Compound & Space group & Case & lab value & Method & Result \\
\hline
cubic SrSnO3 & Pm-3m & - & SrSnO3 (Pnma): volume = 13.13 Å³/atom (diffraction) & PBE & volume 13.9 Å³ per atom \\
cubic perovskite caesium cadmium fluoride & Pm-3m, no. 221 & under +1.2% shear between [001] and [110] & - & PBE & mean distance to the nearest neighbour 2.465 Å; shortest distance from F to its first shell of neighbours 2.279 Å; longest distance from F to its first shell of neighbours 2.279 Å \\